Simulation summary

| compound | symmetry | case | observed | theory | remark | result |
|---|---|---|---|---|---|---|
| Mn2Zr Laves phase(10-10) | - | 4.2 Å slab | - | DFT (PBEsol) | - | surface energy 2.6 J m⁻² |
| Sn4Pd4Ti3Zr | P-43m | - | - | DFT (r2SCAN) | - | average volume per atom 20 A^3/atom |
| Ga4Sr | I4/mmm | point defect Cd_Ga (4-fold site), dopant: Cd, 12.5% | - | DFT (PBEsol) | - | D(E) averaged from about 0.4 eV below to about 0.4 eV above E_F 0.269 states/eV per atom |
| GeSi3(0 0 1) | C2/m | hydrogen-terminated film, 6.7 Å thick | - | DFT (r2SCAN) | - | EA 3.4 eV |
| B2NP | R3m | neutral B-on-P antisite, 28-atom cell, from the pure elements | - | PET-OMat-S (machine-learned potential) | - | defect formation enthalpy ΔH_f 1.1 eV |
| Sn3TiS4Te3Se | Cm | - | - | DFT (LDA) | - | calculated bandgap energy 0.0 eV |
| AlGaCu2Se4 | I-4 | point defect Se_i^0, 40-atom simulation cell, with respect to the elemental phases | - | DFT (r2SCAN) | - | defect formation enthalpy ΔH_f 2.3 eV |
| cesium calcium chloride (CsCaCl3) | Cmmm | point defect V_Cs^0, biaxially strained by -1.5% in the (110) plane (ordered-cell indices), supercell of 30 atoms | - | DFT (PBE) | - | mean radial displacement of the defect's first coordination shell (positive outward) 0.111 angstrom; maximum host-atom displacement 0.184 angstrom |
| ZnCuO2 | Pmma | - | - | DFT (PBE) | - | D(E) averaged from about 0.4 eV below to about 0.4 eV above E_F 0.331 states/eV per atom |
| Hg2SeTe | R3m | neutral Te interstitial, 28-atom cell, from the pure elements | - | DFT (PBEsol) | - | defect formation enthalpy ΔH_f 1.2 eV |
| Ga4P2SbAs | I-4 | - | - | DFT (r2SCAN) | - | calculated widest DOS gap near the Fermi level E_F 1.125 eV; calculated energy of the lowest unoccupied state relative to the highest occupied state 1.125 eV |
| HfGeSi4N8 | I-4 | point defect V_Si^0, periodic cell with 28 atoms | - | DFT (PBEsol) | - | net spin magnetization integrated over the cell 4 μ_B; maximum atom-resolved spin moment 0.517 μ_B |
| zirconium mononitride (ZrN) | P63/mmc | (10-10) surface plane, 5.5 Å slab | - | PET-OMAD-S (machine-learned potential) | - | surface energy 1.7 J m⁻² |
| CdZn5S6 | P3m1 | neutral Zn vacancy (site 3 of 5), 48-atom cell | - | DFT (PBEsol) | doubtful | net spin magnetization integrated over the cell 0.387 μ_B; maximum atom-resolved spin moment 0.049 μ_B |
| InAl2SbAs2 | Imm2 | (100) surface, 8.4 Å film | - | DFT (LDA) | - | calculated bandgap energy 0.8 eV |
| zinc-blende TiC | F-43m | (110) surface, 6.7 Å film | - | DFT (PBE) | - | average nearest-neighbor distance 1.982 angstrom; geometric slab thickness excluding atomic radii 4.860 angstrom; separation of the closest pair of atoms 1.974 angstrom |
| Cu4Br3Cl | P-43m | - | - | HSEsol | - | calculated bandgap energy 2.2 eV |
| PdTiGe | P31m | point defect V_Ti^0, 27-atom simulation cell, with respect to the elemental phases | - | DFT (PBEsol) | doubtful: it includes the strain energy of another functional's geometry | defect formation enthalpy ΔH_f 2.6 eV |
| silver tetrathiophosphate (Ag3PS4) | Pmn21 | (1 0 0) surface plane, 3.8 Å slab | bulk Ag3PS4 (Pmn21): optical gap 2.43 eV (at room temperature, by diffuse reflectance) | PBE+D3(BJ) | - | calculated E_g^dir 1.668 eV |
| AlGa2InO6 | R3 | point defect Zn_Al, 1/4 substitution | - | DFT (PBE) | - | energy of substitution 5.6 eV |
| ZnMgO2 | P4/mmm | - | - | DFT (PBEsol) | - | low-frequency dielectric constant 16 |
| In3AsSb2(0 1 0) | Imm2 | 6.8 Å slab | - | DFT (PBE) | - | EA 4.3 eV |
| stannic oxide (SnO2) | P6422 | - | SnO2 (tetragonal, P42/mnm): formation enthalpy -580.7 kJ/mol (298 K) | DFT (LDA) | doubtful: it includes the strain energy of another functional's geometry | E_f -1.5 eV/atom |
| AlIn4P3Sb2 | Cm | - | - | hybrid DFT (HSE06) | - | calculated E_g^dir 0.601 eV |
| Cr2SeTe | P-3m1 | point defect V_Te^0, 32-atom simulation cell, with respect to the elemental phases | - | PET-OMat-S (machine-learned potential) | - | defect formation enthalpy ΔH_f 2.6 eV |
| fcc copper(1 1 0) | - | 5.0 Å slab | Cu (Fm-3m): mean surface energy 1.65 J/m² | DFT (PBEsol) | - | surface energy 1.9 J m⁻² |
| GdYGe2 | Amm2 | (010) surface, 4.3 Å film | - | DFT (r2SCAN) | - | surface energy 1.7 J m⁻² |
| half-Heusler NiHfSi(1 1 0) | - | 8.1 Å slab | - | DFT (PBEsol) | - | ionization potential 4.0 eV |
| NbTa | Pm-3m | - | - | DFT (PBE) | - | B_0 184 GPa |
| face-centered cubic aluminum(1 1 0) | - | 14.2 Å slab | work function 4.28 eV (fcc, (110) face) | WC | - | vacuum work function 4.1 eV |
| ZnMn(1 1 0) | Pm-3m | 6.2 Å slab | - | PET-OMat-S (machine-learned potential) | - | surface energy 1.4 J m⁻² |
| Al2AsSb | P-4m2 | Ge substituting for As, 1 in 8 | - | PBEsol+D3(BJ) | doubtful: it includes the strain energy of another functional's geometry | energy of substitution 1.4 eV |